Calculated properties

When YThH6 in Pm-3, No. 200 is calculated with r2SCAN, the volume is 9.5 Å³ per atom. When LiPt in P6_3/mmc, No. 194 is calculated with r2SCAN, the formation energy from the elements is -0.64 eV/atom. We ran r2SCAN+rVV10 on LiMg2O2 in R-3m, No. 166 and found that its net magnetization is 0.00 μ_B/atom. We ran r2SCAN on BiInO3 in R3c, No. 161 and found that its volume is 14.5 Å³ per atom. As measured, BiInO3 (Pna21) has a volume of 13.99 Å³/atom (diffraction).